First-principles data

HSE06 predicts that ZrB (zirconium monoboride) (space group Pnma, no. 62) (lattice fixed to that of TiB) has a calculated band gap of 0.00 eV. In the lab, unstrained ZrB (cubic, Fm-3m) shows a band gap of 0 eV (a metal, no gap).
HSE06 predicts that Mo$_{7}$Co$_{6}$ intermetallic (space group R$\bar{3}$m, no. 166) (uniaxially strained by +4.5% along [1$\bar{1}$00]) has a calculated band gap of 0.00 eV.
PBEsol+DMFT gives Pt5NiSnSi2 (space group I-4m2) (on the lattice of Pt5NiGeSi2) a calculated band gap of 0.00 eV.
GW (G₀W₀@LDA) predicts that InAl3P4 (space group Amm2) (+1% biaxial strain in the (100) plane) has a calculated band gap of 2.00 eV.
r2SCAN predicts that Cu$_{3}$PS$_{4}$ (copper(I) tetrathiophosphate) (space group I$\bar{4}$2m, no. 121) has a calculated band gap of 1.32 eV.
WC gives LaF$_{3}$ (lanthanum(III) fluoride) (space group P6$_{3}$/mmc, no. 194) a calculated band gap of 5.99 eV. In experiments on LaF3 (P-3c1), the band gap is 10.0 eV (approximate value).
LDA gives delafossite PdCoO2 (space group R-3m) (+1.2% shear strain between [1-100] and [0001]) a calculated band gap of 0.00 eV. Experimentally, unstrained PdCoO2 (delafossite, R-3m) has a band gap of 0 eV (metallic, no gap).
LDA gives Sc$_{4}$CoCu$_{3}$ intermetallic (space group P4/mmm, no. 123) a calculated band gap of 0.00 eV.
SCAN gives SnGeSe2 (space group C2/m) a calculated band gap of 0.00 eV.
HSE06+D3(BJ) predicts that Pt$_{2}$PdSe$_{6}$ (platinum palladium selenide) (space group P$\bar{3}$1m, no. 162) has a calculated band gap of 0.00 eV.
rVV10 gives ordered In$_{0.5}$Ga$_{0.5}$P$_{0.25}$Sb$_{0.75}$ (space group P3m1, no. 156) (P = 6 GPa) a calculated band gap of 0.00 eV.
PBEsol predicts that Li5PO (space group P4/mmm) has a calculated band gap of 0.40 eV.
DD-RSH-CAM predicts that Pb2HfTiO6 (space group P4/mmm) has a calculated band gap of 3.41 eV.
HSE06 gives ordered SrHf$_{0.5}$Ti$_{0.5}$Se$_{3}$ (space group P4mm, no. 99) a calculated band gap of 0.00 eV.
HSE06 gives CrRhPtPd intermetallic (space group P4mm, no. 99) (-3% (100) biaxial strain) a calculated band gap of 0.00 eV.
LDA gives ordered CdS$_{0.25}$Se$_{0.5}$Te$_{0.25}$ (space group Amm2, no. 38) (P = 8 GPa) (remark: doubtful: the gap is so narrow that the bands may be crossed or inverted) a calculated band gap of 0.10 eV.
evGW@r2SCAN gives CdB$_{2}$O$_{4}$ (cadmium metaborate) (space group I4/m, no. 87) a calculated band gap of 5.67 eV.
HSEsol predicts that Ga2SbPAs2 (space group Imm2) has a calculated band gap of 0.00 eV.
HSE06 predicts that HfTa$_{2}$VO$_{8}$ (hafnium tantalum vanadium oxide) (space group C222, no. 21) (P = 6 GPa) has a calculated band gap of 0.00 eV.
PBEsol predicts that MnGaGe (manganese gallium germanide) (space group P4/nmm, no. 129) (antiferromagnetic order between adjacent (001) planes) has a calculated band gap of 0.00 eV.
r2SCAN+rVV10 gives MoSnTe$_{4}$ (molybdenum tin telluride) (space group Cmc2$_{1}$, no. 36) a calculated band gap of 0.00 eV.
r2SCAN predicts that PbSnZnTe$_{3}$ (lead tin zinc telluride) (space group Imm2, no. 44) has a calculated band gap of 0.00 eV.
r2SCAN0 predicts that Cu$_{2}$GeSe$_{3}$ (copper germanium selenide) (space group Cc, no. 9) (+1.2% shear deformation between [100] and [010]) (remark: doubtful) has a calculated band gap of 1.18 eV. As measured, unstrained Cu2GeSe3 (Cc) has a band gap of 0.81 eV (300 K, optical absorption edge).
HISS predicts that VPt2S6 (space group R-3) (spins alternating (10-10) planes) (remark: doubtful: the cells may differ in a second way, such as a distortion that only some of them made, so their differences needn't come from the stated change) has a calculated band gap of 1.18 eV.
DSH predicts that BaZnO$_{2}$ (barium zinc oxide) (space group P3$_{1}$21, no. 152) ((10$\bar{1}$0) plane strained biaxially by -2.4%, remaining dimensions unchanged) has a calculated band gap of 5.38 eV.
r2SCAN+SOC gives La$_{3}$Au$_{2}$Si$_{4}$ (lanthanum gold silicide) (space group C2/m, no. 12) a calculated band gap of 0.00 eV.
HSE06+D3(BJ) predicts that LuSe$_{5}$ (lutetium selenide) (space group Cmcm, no. 63) has a calculated band gap of 0.00 eV.
LDA predicts that W$_{6}$PtRh intermetallic (space group P4/mmm, no. 123) has a calculated band gap of 0.00 eV.
LDA gives CaPd$_{4}$O$_{8}$ (calcium palladium oxide) (space group R$\bar{3}$m, no. 166) (+1.5% (0001) biaxial strain) a calculated band gap of 0.00 eV.
HSE06 predicts that Sc3PtAu2 (space group P4/mmm) (on the lattice of Sc3PtNi2) has a calculated band gap of 0.00 eV.
HSE06+D3 predicts that NaTaI6 (space group C2/m) has a calculated band gap of 1.81 eV.
PBEsol predicts that Hf$_{3}$MnPd$_{12}$ intermetallic (space group P4/mmm, no. 123) (+4.5% shear deformation between [001] and [110]) has a calculated band gap of 0.00 eV.